Simulation summary

B1 RbCl / r2SCAN / polycrystalline shear modulus G 8.34 GPa / Young's modulus (isotropic average) 21.4 GPa / effective isotropic Poisson ratio 0.287 / C11 40.3 GPa / C12 5.0 GPa / C13 5.0 GPa; vs measured: shear modulus = 7.63 GPa (rock salt, 295 K, Hill average from single-crystal stiffnesses, ultrasonic pulse), Young's modulus = 19 GPa (polycrystal, 298 K), Poisson's ratio = 0.29 (cubic, 293 K, polycrystalline average calculated from single-crystal elastic data), C11 = 36.1 GPa (cubic, 298 K), C12 = 6.2 GPa (rock salt, single crystal)
neighborite (NaMgF3) / HSEsol / compression modulus 78 GPa; vs measured: bulk modulus = 75.7 GPa (orthorhombic perovskite, single crystal, 298 K, adiabatic)
cubic perovskite BaSnO3 / HSE06+D3 / Debye temperature (ΘD) 530 K; vs measured: Debye temperature = 497 K (cubic, single crystal, calorimetric)
lacunar spinel GaV4Se8 (space group F-43m) / OFR2 / a-axis length 10.100 Å; vs measured: a = 10.141 Å (cubic lacunar spinel, powder, 300 K, x-ray diffraction)
monoclinic BeAlSiO4(OH) (space group P2_1/c) / optB88-vdW / compression modulus 148 GPa; vs measured: bulk modulus = 159 GPa (euclase, single crystal, isothermal, pressure derivative assumed 4, static compression)
orthorhombic Ba2BiInS5 (space group Cmc2_1), on the r2SCAN+rVV10 structure / r2SCAN with spin-orbit coupling / computed bandgap energy 1.71 eV; vs measured: band gap = 1.55 eV (UV-vis-NIR optical absorption)
orthorhombic LaRh (space group Cmcm) / optB86b-vdW / formation enthalpy -0.72 eV atom⁻¹; vs measured: formation enthalpy = -113 kJ/mol (298 K, high temperature calorimetry)
monoclinic MoF5 (space group C2/m) / optB88-vdW / volume per atom 14.1 Å³/atom; vs measured: volume = 14.65 Å³/atom (diffraction)
monoclinic Ba3Ta2Se9 (space group P2_1/c) / PBE+D3 / volume per atom 27.8 Å³/atom; vs measured: volume = 28.37 Å³/atom (273 K, diffraction)
diaspore (AlO(OH)) (space group Pnma) / HSE06+D3 / a-axis length 9.340 Å / length of lattice vector b 2.821 Å / lattice parameter c 4.354 Å; vs measured: a = 9.421, b = 2.845, c = 4.401 Å (diffraction, on the paper's own axes)
orthorhombic Na2ZnSn2S6 (space group Fdd2), on the r2SCAN+rVV10 structure / G0W0@r2SCAN, plus r2SCAN's shift by spin-orbit coupling / computed bandgap energy 3.40 eV; vs measured: band gap = 2.71 eV (orthorhombic)
L21 Ni2HfAl, on the r2SCAN structure / RPA / cohesive energy (Ec) 5.11 eV atom⁻¹
rhombohedral YFe3 (space group R-3m) / revPBE+D3 / volume per atom 14.5 Å³/atom
B1 LaN / vdW-DF2 / a-axis length 5.414 Å; vs measured: a = 5.28 Å (rock-salt)
rocksalt EuO / rev-vdW-DF2 / speed of sound for longitudinal waves 4.72 km/s / S-wave velocity VS 2.77 km/s / Debye temperature (ΘD) 362 K; vs measured: Debye temperature = 350 K
AlB2-type CrB2 / AM05 (remark: in its own antiferromagnetic order) / net magnetization 0.00 μ_B/atom
orthorhombic BaI2 (space group Pnma) / HSE06+D3 / volume per atom 39.9 Å³/atom; vs measured: volume = 42.18 Å³/atom (diffraction)
M'-YTaO4 (space group P2/c), on the r2SCAN structure / HSE06 with spin-orbit coupling / computed smallest direct gap 6.11 eV; vs measured: YTaO4 (C2/c): optical gap = 5.0 eV (single crystal, absorption edge from Tauc plots of polarized transmittance)
gamma-WO3 / r2SCAN+rVV10 / volume per atom 12.8 Å³/atom; vs measured: volume = 13.24 Å³/atom (diffraction)
alpha-MoO3 / B3LYP (remark: it relaxed far from the starting structure; the highest of several in any direction) / Γ-point LO phonon wavenumber 1074 cm-1
calcite-type FeBO3 (space group R-3c) / PBE (remark: in its own antiferromagnetic order) / net magnetization 0.00 μ_B/atom
chalcopyrite ZnSnP2 (space group I-42d) / PBE (remark: the highest of several in any direction) / Γ-point LO phonon wavenumber 340 cm-1
KCl / RPBE / polycrystalline shear modulus G 7.83 GPa / Young's modulus (isotropic average) 19.5 GPa / effective isotropic Poisson ratio 0.247 / C11 26.4 GPa / C12 6.1 GPa / C13 6.1 GPa; vs measured: shear modulus = 9.59 GPa (rock salt, single crystal, 298 K, Hill average of single-crystal elastic constants, ultrasonic pulse), Young's modulus = 24 GPa (single crystal, 298 K, forged), Poisson's ratio = 0.29 (rocksalt), C11 = 39.8 GPa (rock-salt, single crystal, 293 K), C12 = 7.11 GPa (cubic, single crystal, 298 K)
C15 GdRh2 / HSEsol / volume per atom 17.1 Å³/atom